DFT results

We ran PBEsol+SOC on HfMnIrRh (F-43m, no. 216) and found that its magnetic moment is 1.2 Bohr magnetons per atom.

We ran r²SCAN+rVV10 on Mg3MnO4 (100) (I4/mmm, no. 139) (10.6-Å-thick slab) (remark: not the ground state) and found that its magnetic moment is 0.6 Bohr magnetons per atom.

We ran DFT (PBEsol) on a film with its surfaces parallel to the (010) planes of TiTaO4 (thickness ≈ 11 Å, indices referred to the ordered cell, S substituted for the outermost O) and found that its magnetic moment is 0.2 Bohr magnetons per atom.

We ran BEEF-vdW on a (100) film of Co2Pd2Ni5 (about 10 Å thick (on the ordered crystal's own axes)) and found that its magnetic moment is 0.9 Bohr magnetons per atom.

We ran DFT (PBEsol) on Sr2Ca2FePtO8 (Amm2, no. 38) and found that its magnetic moment is 0.3 Bohr magnetons per atom.

When Co3Cu4 (Imm2, no. 44) is calculated with BLYP, the magnetic moment is 0.7 Bohr magnetons per atom.

We ran r²SCAN+rVV10 on Mn3Co4Ga (100) (I4/mmm, no. 139) (9.9-Å-thick slab) and found that its magnetic moment is 1.9 Bohr magnetons per atom.

When MnFe3PtNi3 (110) (P4mm, no. 99) (7.3-Å-thick slab) is calculated with r2SCAN meta-GGA, the magnetic moment is 2.0 Bohr magnetons per atom.

We ran optB86b-vdW on PtPd3Ni4 (I4/mmm, no. 139) and found that its magnetic moment is 0.5 Bohr magnetons per atom.

Measurements on CaIrO3 (Cmcm) find a saturation moment per atom of 0.008 μB (polycrystal, 5 K, SQUID magnetometry). We ran DFT (PBEsol) on post-perovskite calcium iridate (remark: doubtful) and found that its magnetic moment is 0.1 Bohr magnetons per atom.

When MnBiS2Cl (Pnma, no. 62) is calculated with DFT (PBEsol) (remark: not the ground state), the magnetic moment is 1.0 Bohr magnetons per atom.

When a film with its surfaces parallel to the (10-11) planes of CoNi2Al2 (thickness ≈ 9 Å, indices referred to the ordered cell, Si substituted for the outermost Al) is calculated with r2SCAN meta-GGA, the magnetic moment is 0.2 Bohr magnetons per atom.